Calculations on monoclinic NiLi2F5 (C2/m, #12) with r2SCAN+U yield a largest local moment of 0.89 μ_B, a saturation magnetization of 0.00 T and a FM stabilisation energy against the most favourable competing order of -77 meV per magnetic atom.

With DFT-r2SCAN, we obtain for Lu2Co15Cu2 (R-3m) a magnetic moment of 1.33 μ_B/atom.

Calculations on tetragonal BeFe6B2 (I4/mcm, #140) with DFT-r2SCAN yield a mean atomic volume of 9.5 Å³/atom.

Calculations on post-perovskite MgGeO3 with DFT-HSE06 yield a calculated band-gap energy of 4.73 eV. As measured, MgGeO3 (Pbca) has an optical gap of 5.68 eV (polycrystal, 295 K, diffuse reflectance).